WPbF$_6$ in No. 148 by SevenNet-0 (machine-learned potential) -> elastic constant C44 16.68 GPa, Poisson's ratio (Hill average) 0.216, longitudinal speed of sound in a polycrystal 1.886 km/s, transverse speed of sound in a polycrystal 1.135 km/s, elastic Debye temperature 140.4 K
HgCd$_2$S$_2$Te in No. 44, +1.5% isotropic strain within the (010) plane by PBEsol -> lowest optical phonon at the zone centre (negative if imaginary) 29.46 cm⁻¹
SnAl$_2$Se in No. 122 by PET-OMat-S (machine-learned potential) -> shear modulus (Hill average) 23.97 GPa, Young's modulus (Hill average) 61.02 GPa, elastic constant C11 65.26 GPa, elastic constant C12 37.88 GPa, elastic constant C13 31.80 GPa, elastic constant C33 69.12 GPa
SC16 gallium monoarsenide in No. 205, +1% axial strain in the [001] direction by r2SCAN -> volume 21.2 Å³ per atom; vs lab value: unstrained GaAs (F-43m): volume 22.59 Å³/atom (diffraction)
Al$_2$Ti$_6$P in No. 189 by LDA (remark: doubtful: it includes the strain energy of another functional's geometry) -> formation energy -0.58 eV per atom
In2S3 in R-3c, -2% biaxial strain in the (11-20) plane by PBEsol -> energy relative to the unstrained cell 6.247 meV/atom, mean in-plane stress, positive in tension -2.324 GPa
Hg$_6$S$_5$Se in No. 160 by Stillinger-Weber (force field) -> shear modulus (Hill average) 23.17 GPa, Young's modulus (Hill average) 62.17 GPa, elastic constant C11 98.33 GPa, elastic constant C12 51.44 GPa, elastic constant C13 46.57 GPa, elastic constant C33 102.7 GPa
Sc$_3$CuAs$_2$Te$_2$ in No. 115 by HSE06 -> lowest optical phonon at the zone centre (negative if imaginary) 33.86 cm⁻¹
LiCsTeBrCl$_5$ in No. 1 by PET-OMAD-S (machine-learned potential) -> bulk modulus 12 GPa
Ru$_6$AlNb$_2$Ti$_3$ in No. 12 by PBEsol -> density of states within about 0.4 eV of the Fermi level 0.469 states/eV per atom, shear modulus (Hill average) 116.3 GPa, Young's modulus (Hill average) 300.9 GPa, highest zone-centre vibration of the computed cell 330.3 cm⁻¹, energy of mixing from TiNbRu2 and TiAlRu2 in the P4/mmm structure -61.86 meV/atom, Poisson's ratio (Hill average) 0.293
Ta$_4$Nb$_3$HfGe$_4$ in No. 38 by PBEsol -> density of states within about 0.4 eV of the Fermi level 0.508 states/eV per atom, highest zone-centre vibration of the computed cell 274.0 cm⁻¹
Cl6 Cs2 Li1 Sc1 in P-3m1, trigonal, cell parameters taken from Cs2LiAlCl6 by r2SCAN -> mean distance to the nearest neighbour 2.711 Å, mean distance from the Sc site to its 6 nearest neighbours 2.480 Å
AgNiZr$_2$ in No. 225 by r2SCAN -> density 7.934 g/cm³, mean distance to the nearest neighbour 2.873 Å, lattice constant a 6.636 Å, mean distance from the Zr site to its 8 nearest neighbours 2.873 Å
PdIrCa in No. 74 by LDA -> density of states within about 0.2 eV of the Fermi level 0.576 states/eV per atom
HgCd3Se3Te in P3m1 by r²SCAN+rVV10 (remark: doubtful: the gap is so narrow that the bands may be crossed or inverted) -> calculated band gap 0.09 eV
ZnRuBa$_2$O$_6$ in No. 225 by r2SCAN (remark: not the ground state) -> lattice constant a 8.068 Å, density 6.794 g/cm³, mean distance to the nearest neighbour 2.131 Å, shortest distance from O to its first shell of neighbours 1.928 Å, longest distance from O to its first shell of neighbours 2.106 Å
Cd$_2$MgSSe$_2$ in No. 71 by r2SCAN (remark: doubtful) -> electron effective mass 0.24 electron masses
PtTiSi in No. 216, +3% isotropic strain within the (110) plane by DD-RSH-CAM -> calculated smallest direct gap 2.011 eV
RuWNbTa in No. 99 by HSE06 -> density of states within about 0.2 eV of the Fermi level 0.278 states/eV per atom, mean Fermi velocity 4.787 10⁵ m/s, shear modulus (Hill average) 115.3 GPa, Young's modulus (Hill average) 302.1 GPa, elastic constant C11 486.9 GPa, elastic constant C12 162.2 GPa
AlBiTe$_3$ in No. 11 by HSE06 -> calculated band gap 0.73 eV
AlIrRuHf in No. 216 by PBEsol (remark: without LO-TO splitting) -> highest zone-center phonon 287 cm⁻¹
AgHSe in No. 39, +1% isotropic strain within the (100) plane by HSE06+D3(BJ) (remark: doubtful: it relaxed to a cell whose proportions differ from the given one's by over 8%) -> calculated smallest direct gap 2.563 eV, energy relative to the unstrained cell 0.202 meV/atom, mean in-plane stress, positive in tension 0.160 GPa
potassium metatantalate (KTaO$_3$) in No. 65 by r2SCAN -> lowest optical phonon at the zone centre (negative if imaginary) 40.98 cm⁻¹, mean lattice thermal conductivity at 300 K 6.899 W/(m K), mean lattice thermal conductivity at 300 K with a single isotope of each element 6.918 W/(m K); vs lab value: KTaO3 (Pm-3m): thermal conductivity 13.4 W/(m K) (300 K, 3-omega)
ThSrF$_6$ in No. 225 by HISS (remark: without LO-TO splitting) -> highest zone-center phonon 567 cm⁻¹
KMgBi in P4/nmm, at 2 GPa by PET-MAD-S 1.6 (machine-learned potential) (remark: without LO-TO splitting) -> highest zone-center phonon 293 cm⁻¹
AuIr$_3$Sr$_2$ in No. 166 by PET-OMat-S (machine-learned potential) -> shear modulus (Hill average) 54.22 GPa, Young's modulus (Hill average) 142.0 GPa, elastic constant C11 213.0 GPa, elastic constant C12 108.5 GPa, elastic constant C13 72.41 GPa, elastic constant C33 192.0 GPa
V3PdCu in I4mm by r2SCAN -> resistivity times mean free path, ρλ (along c) 28.03 10⁻¹⁶ Ω m²
Be2Zn4S5Se in P3m1 by r2SCAN -> hole mass (harmonic mean over directions) 0.451 m_e
ZrSnS$_2$Te$_2$ in No. 8 by rVV10 -> calculated band gap 0.00 eV
CaGaAlS4 in P4/nbm, on the lattice of SrGaAlS4 by r2SCAN -> lowest optical phonon at the zone centre (negative if imaginary) 58.97 cm⁻¹
barium aluminum niobate (Ba$_2$AlNbO$_6$) in No. 225, +3% axial strain in the [111] direction by HSE06 -> calculated smallest direct gap 4.326 eV
Ru$_2$TiSb in No. 123 by r2SCAN -> density 9.964 g/cm³, mean distance to the nearest neighbour 2.729 Å, lattice constant a 4.266 Å, lattice constant c 3.404 Å, mean distance from the Ti site to its 14 nearest neighbours 2.908 Å